Computed values

Within r²SCAN, orthorhombic Cu2HgGeSe2Te2 in Fmm2, orthorhombic is found to have a volume per atom of 25.9 A^3/atom. rhombohedral LaTeF in R-3m, rhombohedral was studied in SevenNet-0 (machine-learned potential), where its volume per atom equals 28.5 A^3/atom. Within HSE, hexagonal LiCuGa2O4 in P-6m2, hexagonal is found to have a volume per atom of 10.8 A^3/atom. orthorhombic InGa3As4 in Pmm2, orthorhombic (-0.5% isotropic strain within the (010) plane) was studied in GFN1-xTB (tight binding), where its volume per atom equals 24.2 A^3/atom. rhombohedral MgCdZn3S5 in R3m, rhombohedral (-1% isotropic strain within the (0001) plane) was studied in PET-OMat-S (machine-learned potential), where its volume per atom equals 21.6 A^3/atom. Within r²SCAN, orthorhombic AgPSnS4 in Imma, orthorhombic is found to have a volume per atom of 21.2 A^3/atom. rhombohedral YWN3 in R3c, rhombohedral was studied in TM, where its volume per atom equals 12.2 A^3/atom. monoclinic TaV5N3 in Cm, monoclinic was studied in PET-OMat-S (machine-learned potential), where its volume per atom equals 11.1 A^3/atom. Within r2SCAN-L, cubic zirconium monogermanide (ZrGe) in Fm-3m, cubic is found to have a volume per atom of 20.5 A^3/atom. rhombohedral potassium bifluoride (KHF2) in R-3m, rhombohedral was studied in SCAN+rVV10, where its volume per atom equals 16.5 A^3/atom. Measurements on KHF2 (I4/mcm) find a volume of 13.68 Å³/atom (diffraction). Within GGA-PBEsol, In3Ga2P2Sb3 in R3m (+1% uniaxial strain along [0001]) is found to have a volume per atom of 28.7 A^3/atom. C11b Cr2Al in I4/mmm, tetragonal (uniaxially strained by -2% along [100]) was studied in PET-OMat-S (machine-learned potential), where its volume per atom equals 12.5 A^3/atom. Within GGA-PBEsol, tetragonal KGaGeSe4 in I-4, tetragonal is found to have a volume per atom of 29.2 A^3/atom. tetragonal Na2SCl4IBr in I4, tetragonal was studied in r2SCAN+D3(BJ)-ATM+SOC, where its volume per atom equals 28.4 A^3/atom. AgTaCl6 in R-3 (+0.75% biaxial strain in the (0001) plane) was studied in HSE, where its volume per atom equals 27.1 A^3/atom. cubic LiCu3TiTe4 in P-43m, cubic (+3% isotropic strain within the (111) plane) was studied in r²SCAN, where its volume per atom equals 25.9 A^3/atom. L10 VPt (-2% isotropic strain within the (001) plane) was studied in HSE12s+SOC, where its volume per atom equals 13.4 A^3/atom. Experimentally, unstrained VPt (P4/mmm) has a volume of 14.08 Å³/atom (diffraction). Within r²SCAN, trigonal Ra2ZnF6 in P-3m1, trigonal is found to have a volume per atom of 15.5 A^3/atom. tetragonal Sc3Cu2Zn in P4/mmm, tetragonal was studied in r²SCAN, where its volume per atom equals 17.5 A^3/atom. Within PET-OMat-S (machine-learned potential), monoclinic Rb2BaThSe4 in P2/m, monoclinic is found to have a volume per atom of 36.5 A^3/atom. Within r2SCAN+D3(BJ), orthorhombic Hf2ZrTiN2 in Amm2, orthorhombic is found to have a volume per atom of 14.6 A^3/atom. tetragonal InGa2P2As in I-4m2, tetragonal (under 0.5 GPa pressure) was studied in r²SCAN, where its volume per atom equals 22.7 A^3/atom. monoclinic Ba2SrIn2AsP3 in Cm, monoclinic was studied in SOGGA, where its volume per atom equals 27.2 A^3/atom. Within HSE, monoclinic Ca4YScSe6 in C2/m, monoclinic is found to have a volume per atom of 24.4 A^3/atom. Within GGA-PBEsol, rhombohedral In5N4P in R3m, rhombohedral (uniaxially strained by -2.25% along [0001]) is found to have a volume per atom of 17.0 A^3/atom. rhombohedral Lu2YAlO6 in R-3, rhombohedral was studied in OFR2, where its volume per atom equals 12.2 A^3/atom. Within GGA-PBEsol, BaSrPdGa in R3m (at 2 GPa) is found to have a volume per atom of 31.7 A^3/atom. tetragonal beryllium hydride (BeH2) in I-42d, tetragonal was studied in optB86b-vdW, where its volume per atom equals 8.0 A^3/atom. In the lab, BeH2 (Ibam) shows a volume of 8.09 Å³/atom (diffraction). RhNiSb in P4/nmm was studied in GGA-PBEsol, where its volume per atom equals 15.0 A^3/atom. VTe2 in P-6m2 was studied in rVV10, where its volume per atom equals 27.4 A^3/atom. In the lab, VTe2 (C2/m) shows a volume of 24.47 Å³/atom (diffraction). orthorhombic BeHgCdTe3 in Imm2, orthorhombic was studied in GAM, where its volume per atom equals 33.4 A^3/atom. GdY5Ag4Al2 in I4/mmm was studied in GGA-PBEsol, where its volume per atom equals 23.0 A^3/atom.